DFT results

| Crystal | Space group | expt. | Method | Volume [Å³/atom] |
|---|---|---|---|---|
| monoclinic NbZrSi2 | #14 | - | DFT (r2SCAN) | 16.6 |
| Nb4P3N | P63/mmc | - | r2SCAN+rVV10 | 14.4 |
| monoclinic Sc3Se3S | #8 | - | r2SCAN+rVV10 | 21.8 |
| NaZnBi6 | C2/m | - | DFT (r2SCAN) | 32.9 |
| ZrMn2CoIr4Ga2 | P4/mmm | - | DFT (r2SCAN) | 14.2 |
| ZrTiO2 | P-6 | - | DFT (r2SCAN) | 11.6 |
| hexagonal TiPb2O6 | #194 | - | r2SCAN+rVV10 | 13.6 |
| MgMn2ZnSn2 | P4mm | - | DFT (r2SCAN) | 20.0 |
| trigonal AlPt3O2 | #164 | - | DFT (r2SCAN) | 12.0 |
| monoclinic CoZn2CaTe4 | #8 | - | DFT (r2SCAN) | 27.4 |
| rhombohedral SiO2 (silica) | #166 | SiO2 (P3221): volume = 12.56 Å³/atom (298 K, diffraction) | r2SCAN+U+rVV10 | 14.4 |
| monoclinic CoGe2S4 | #5 | - | DFT (r2SCAN) | 22.4 |
| monoclinic Cr22CoCd7S40 | #5 | - | DFT (r2SCAN) | 19.0 |
| Sc7N | P-3m1 | - | DFT (r2SCAN) | 21.4 |
| rhombohedral HfSi2N4 | #166 | - | DFT (r2SCAN) | 11.2 |
| monoclinic Ta2HfO7 | #14 | - | r2SCAN+rVV10 | 11.7 |